DFT results

According to r²SCAN+rVV10, Mg2SnZnO4 [Pmm2] has a harmonic mean of the directional hole effective masses of 0.870 m_0, a Hill shear modulus of 57.41 GPa, a VRH-averaged elastic modulus E of 148.9 GPa, a Hill-averaged Poisson ratio of 0.297 and a v$_L$ (polycrystal) of 6.157 km s⁻¹.
At the MACE-MPA-0+D3(BJ) (machine-learned potential) level, CaMgO2 [P4/nmm] shows a volume per atom of 12.9 Å³/atom.
According to rev-vdW-DF2, monoclinic Li1 O8 [Cm] (under 3 GPa pressure) has a volume per atom of 9.8 Å³/atom.
According to AM05, monoclinic F1 Mg1 O4 Ru1 [C2/m] has a DOS within ~0.4 eV of E$_F$ of 0.524 states/eV per atom, a spin polarization near the Fermi level of 33.73 % and a largest local spin magnetic moment μ$_{spin}$ of 0.479 μ_B.
According to DFT-PBEsol, cubic Ir1 Rh3 [Pm$\bar{3}$m] has an enthalpy of formation of -0.01 eV per atom.
According to DFT-r2SCAN, AlB2-type ScZn$_2$ has a lattice parameter a of 4.311 Å, a unit-cell parameter c of 3.184 Å, a mass per unit volume of 5.693 g/cm³ and a mean distance to the closest neighbouring atom of 2.644 Å.
According to r²SCAN+rVV10, monoclinic Br5 Li3 Tl2 [C2/m] has a computed band gap E$_g$ of 3.51 eV.
Experimentally, SeOF2 (Pca21) at ambient pressure has a volume of 16.44 Å³/atom (diffraction). At the DFT (LDA) level, triclinic selenium oxydifluoride [P1] (under 3 GPa pressure) shows a volume per atom of 12.4 Å³/atom.
At the SevenNet-l3i5 (machine-learned potential) level, K2TlAsF6 [R3] shows a lowest Γ-point phonon frequency excluding acoustic modes (imaginary reported as negative) of 22.09 1/cm.
According to SevenNet-l3i5 (machine-learned potential), rhombohedral B1 Ca2 Pt1 [R3m] has a volume per atom of 23.4 Å³/atom.
At the HISS level, trigonal Ca2 F6 Sr1 [P$\bar{3}$1m] ((0001)-plane biaxial strain: -0.8%) shows a computed lowest direct bandgap of 10.06 eV, a strain energy E$_s$ of 0.495 meV/atom and a mean biaxial stress (tension positive) of -0.578 GPa.
In the lab, La4Se3O4 (Amm2) shows a band gap of 1.89 eV (diffuse reflectance). At the DFT-PBEsol level, La4Se3O4 [Amm2] shows a computed band gap E$_g$ of 1.15 eV.